Simulation summary

Formula	Symmetry	Case	Functional	Remark	Result	measured
trigonal Ga4AlBSb6	P3m1	-	DFT-PBEsol	-	incompressibility 57 GPa	-
orthorhombic HfSnS2Se2	Imm2	-	AM05	doubtful: it includes the strain energy of another functional's geometry	heat of formation -0.83 eV per atom	-
MnCo2Ge	Fm-3m	-0.8% uniaxial strain along [111]	OFR2	-	computed bandgap energy 0.00 eV	unstrained MnCo2Ge (L21 Heusler, Fm-3m): band gap = 0 eV (metallic, no gap)
orthorhombic Mg3RhGa2	Immm	uniaxially strained by -1% along [100]	DFT (r2SCAN)	-	atomic volume 17.8 Å3/atom	-
rhombohedral Bi2CrInO6	R3	-	B3PW91	-	magnetic moment per atom 0.30 μB per atom	-
hexagonal BeZn2STe2	P6_3mc	-	r2SCAN0	-	computed bandgap energy 2.45 eV	-
rhombohedral InGaSc2N4	R3m	-	DFT (r2SCAN)	-	heat of formation -1.06 eV per atom	-
Mg2GeSiP4	I-4	on the lattice of Mg2SnSiP4	DFT-PBEsol	without LO-TO splitting	highest-frequency Γ mode without LO–TO splitting 428 cm-1	-
hexagonal YCu2Al3	P6/mmm	under +4.5% shear between [0001] and [11-20]	DFT-PBEsol	without LO-TO splitting	highest-frequency Γ mode without LO–TO splitting 472 cm-1	-
cubic SiTe2	Fd-3m	-	DFT-PBEsol	without LO-TO splitting	highest-frequency Γ mode without LO–TO splitting 287 cm-1	-
tetragonal Y2AsN	P4/mmm	-	r2SCAN+rVV10	-	atomic volume 19.8 Å3/atom	-
rhombohedral Ba2SrSc4O9	R-3m	-	rigid-ion Morse (force field)	-	incompressibility 129 GPa	-
tetragonal SrMg2Y	P4/mmm	-	hybrid DFT (HSE06)	-	density of electronic states g(E) within roughly 0.2 eV on either side of the Fermi level 0.849 states/eV per atom; Fermi velocity averaged over the Fermi surface 3.836 10⁵ m/s	-
trigonal Ba3Mg2Cu2As4	P-3m1	-	vdW-DF3-opt1	-	computed smallest direct gap 0.486 eV	-
tetragonal TaMo5Rh2	P-4m2	-	DFT-PBEsol	doubtful	density of electronic states g(E) within roughly 0.2 eV on either side of the Fermi level 1.181 states/eV per atom	-
Pd2AuAl	P4/mmm	-	HSE03	-	computed bandgap energy 0.00 eV	-